Within DFT-PBEsol, AlNb8 (I4/mmm) (using the Nb8In cell parameters) is found to have a bulk modulus of 153 GPa.
MoPtSe3Te (Pm) was studied in DFT (LDA), where its formation energy equals -0.1 eV/atom.
SnMnTl4F12 (R-3m) (ε_biax = +1% in the (0001) plane) was studied in DFT (r2SCAN), where its net magnetic moment equals 0.2 μB/atom.
Within rev-vdW-DF2, BiCuO2 (Pma2) (pressurized to 10 GPa) is found to have a volume of 13 Å³/atom.
Cu3Pt4Co (P3m1) was studied in PET-OMat-S (machine-learned potential) (remark: without LO-TO splitting), where its highest zone-center phonon frequency equals 243 cm-1.
VW2S5Te (P3m1) was studied in DFT (LDA), where its net magnetic moment equals 0.0 μB/atom.
TiSrSb2 (R-3m) was studied in optB88-vdW, where its density of states within about 0.2 eV of the Fermi level equals 0.405 states/eV per atom and its mean Fermi velocity equals 3.760 10⁵ m/s.
Ni4SiGe3 (Pm) (+3% biaxial strain in the (010) plane) was studied in DFT (LDA), where its density of states within about 0.2 eV of the Fermi level equals 0.295 states/eV per atom and its mean in-plane stress, positive in tension equals 3.157 GPa.
Within DFT-PBEsol, SnMg2SiN4 (I-4) is found to have a hole mass (harmonic mean over directions) of 1.066 m_e, a shear modulus (Hill average) of 76.63 GPa, a Young's modulus (Hill average) of 196.8 GPa, an elastic constant C11 of 226.7 GPa and an elastic constant C12 of 103.3 GPa.
Within TPSS, CSe2 (Cmce) (remark: doubtful: it includes the strain energy of another functional's geometry) is found to have a formation energy of 0.6 eV/atom.
ZnAgPO4 (I-4) was studied in hybrid DFT (HSE06), where its calculated band gap equals 3.5 eV.
Co2PdCu2 (C2/m) was studied in PET-OMat-S (machine-learned potential), where its shear modulus (Hill average) equals 60.48 GPa, its Young's modulus (Hill average) equals 161.6 GPa, its Poisson's ratio (Hill average) equals 0.336, its longitudinal speed of sound in a polycrystal equals 5.059 km/s, its transverse speed of sound in a polycrystal equals 2.517 km/s and its elastic Debye temperature equals 365.0 K.
Cu2Pb3Se3Te2 (R-3m) was studied in DFT (r2SCAN), where its volume equals 26 Å³/atom.
Cr2BaO5 (Pmmn) was studied in DFT-PBEsol, where its volume equals 14 Å³/atom.
stannite Cu2ZnGeSe4 (I-42m) (at 2 GPa) was studied in DFT (r2SCAN), where its change in volume equals -2.699 %.
In3Sc5 (P4/mmm) was studied in DFT (LDA) (remark: doubtful: it includes the strain energy of another functional's geometry), where its formation energy equals -0.4 eV/atom.
Ga3Np (P4/mmm) (under uniaxial strain of +2.25% in the [110] direction, other dimensions fixed) was studied in DFT (r2SCAN) (remark: not the ground state), where its density of states within about 0.4 eV of the Fermi level equals 0.596 states/eV per atom and its largest spin moment on one atom equals 3.614 μB. When unstrained Ga3Np (Pm-3m) is measured, the ordered moment is 1.5 μB (for Np, Mössbauer spectroscopy).
Within hybrid DFT (HSE06), cubic TaPb2ScO6 (Fm-3m) is found to have a formation energy of -2.4 eV/atom.
Within DFT (r2SCAN), ZnHf4In5 (P4/mmm) is found to have a density of 10.67 g/cm³, a mean distance to the nearest neighbour of 3.068 Å, a lattice constant a of 3.128 Å, a lattice constant c of 21.52 Å and a mean distance from the Hf site to its 12 nearest neighbours of 3.121 Å.
calcite-type AlBO3 was studied in TPSS, where its hole mass (harmonic mean over directions) equals 1.248 m_e.
Within SevenNet-0 (machine-learned potential), Cu2AgCo (Pmm2) is found to have a lowest optical phonon at the zone centre (negative if imaginary) of 51.24 cm⁻¹.
Si5GeC4 (Imm2) was studied in DFT (r2SCAN), where its lattice constant a equals 3.159 Å, its lattice constant b equals 16.44 Å, its lattice constant c equals 4.592 Å, its density equals 3.637 g/cm³, its mean distance to the nearest neighbour equals 1.943 Å and its shortest distance from C to its first shell of neighbours equals 1.890 Å.
MoTi2Se2Te4 (P3m1) was studied in r2SCAN-L (remark: doubtful: it includes the strain energy of another functional's geometry), where its formation energy equals -0.7 eV/atom.
Within SevenNet-0 (machine-learned potential), SnGaPu (P6/mmm) is found to have a formation energy of -0.4 eV/atom.